Computed values

Task: estimate the r²SCAN result for InSb (indium(III) antimonide) (space group P4/nmm).
Answer: volume 30.0 A^3/atom
In experiments on InSb (F-43m), the volume is 33.85 Å³/atom (diffraction).

Task: estimate the PBE result for Mg₃SeBr₄ (space group I2₁2₁2₁).
Answer: volume 39.8 A^3/atom

Q: What does r²SCANh give for Lu₂SeF₄ (space group P4₂/mnm)?
A: The volume is 13.4 A^3/atom.

Q: What does r²SCAN give for Sn₂CoMn₂ (space group Ibam)?
A: The volume is 18.6 A^3/atom.

Q: What does r²SCAN give for Re2MnB2 (space group P4/mbm)?
A: The volume is 10.4 A^3/atom.

Q: What does r²SCAN+U give for ErYbVO4 (space group P-421m)?
A: The volume is 12.3 A^3/atom.

Q: What does r²SCAN+U give for Ni19O20 (space group P-3m1)?
A: The volume is 9.5 A^3/atom.

Q: What does PBE give for SbO₅P (space group C2/c)?
A: The volume is 12.9 A^3/atom.
In the lab, SbO5P (C2/c) shows a volume of 12.35 Å³/atom (diffraction).

Task: estimate the PBE result for Cu₂Gd (space group Imma).
Answer: volume 18.4 A^3/atom

Task: estimate the r²SCAN+rVV10 result for Ta5As3Te4 (space group R3m).
Answer: volume 22.0 A^3/atom

Task: estimate the r²SCAN result for RuKBr₆ (space group F-43m).
Answer: volume 34.6 A^3/atom

Task: estimate the r²SCAN result for TlCrCl3 (space group C2/c).
Answer: volume 26.0 A^3/atom

Q: What does r²SCAN+rVV10 give for KCdCl₃ (potassium cadmium trichloride) (space group R-3)?
A: The volume is 28.3 A^3/atom.

Task: estimate the r²SCAN result for PdHfP (space group Pnma).
Answer: volume 15.6 A^3/atom

Q: What does r²SCAN give for Os₂HfSi₂ (space group I4/mmm)?
A: The volume is 15.6 A^3/atom.

Task: estimate the r²SCAN+rVV10 result for Y₂TeI₂ (space group R-3m).
Answer: volume 34.0 A^3/atom

Task: estimate the HSE06 result for Ag3AsS4 (space group I-42m).
Answer: volume 23.1 A^3/atom
In the lab, Ag3AsS4 (Pmn21) shows a volume of 22.33 Å³/atom (diffraction).

Q: What does r²SCAN give for Zn₃Hf (space group Pm-3m)?
A: The volume is 16.0 A^3/atom.

Task: estimate the r²SCAN+rVV10 result for SnPtTe (space group Pmn2₁).
Answer: volume 24.0 A^3/atom

Task: estimate the PBE result for VTiY₂O₆ (space group P2₁/c).
Answer: volume 11.5 A^3/atom

Q: What does r²SCAN give for K₂Si₂O₅ (potassium disilicate) (space group I2₁3)?
A: The volume is 16.2 A^3/atom.
Experiment gives K2Si2O5 (Cc) a volume of 15.15 Å³/atom (150 K, diffraction).

Task: estimate the r²SCAN result for Mn2VN4 (space group Fd-3m).
Answer: volume 9.8 A^3/atom

Task: estimate the PBE result for MnV2O6 (space group C2/m).
Answer: volume 13.6 A^3/atom
When it is measured, the volume is 11.39 Å³/atom (diffraction).

Q: What does r²SCAN give for Ni₄MgLaH₇ (space group F-43m)?
A: The volume is 8.7 A^3/atom.